Formula, Symmetry, experiment, Method, Volume per atom [Å3/atom]
Zn3Ta14S24, P1, -, r2SCAN meta-GGA, 18.2
RbLiNpCl₆, P3̄1c, -, r2SCAN+rVV10, 30.9
YRh₂Sb₂, P4/nmm, -, r2SCAN meta-GGA, 20.8
Cs₂ScTe₃O₁₂, R3̄m, -, r2SCAN meta-GGA, 15.4
Cs₂SnS₄, C2/m, -, r2SCAN+rVV10, 33.7
Sr₂NiTiO₆, Fm3̄m, -, r2SCAN+U, 11.2
TlPu₂Br₆, P3̄1m, -, r2SCAN+rVV10, 37.6
YNb₂Ru₃, P4/mmm, -, r2SCAN meta-GGA, 17.3
Na6MgF8, Fm-3m, -, r2SCAN meta-GGA, 12.8
ScNi₂Cu₄, I4/mmm, -, r2SCAN meta-GGA, 12.6
SrY2Sn9, P4/mmm, -, r2SCAN meta-GGA, 26.7
Nd₂TeO₆, P2₁2₁2₁, "volume 14.28 Å³/atom (293 K, diffraction)", r2SCAN meta-GGA, 14.5
Y3MgPd3, Cmcm, -, r2SCAN meta-GGA, 22.2
YAgInSn, Pmmm, -, r2SCAN meta-GGA, 23.2
Rh₂InSn₂, Pmmn, -, r2SCAN meta-GGA, 19.4
TaCu₄Zn₅, P4/mmm, -, r2SCAN meta-GGA, 13.1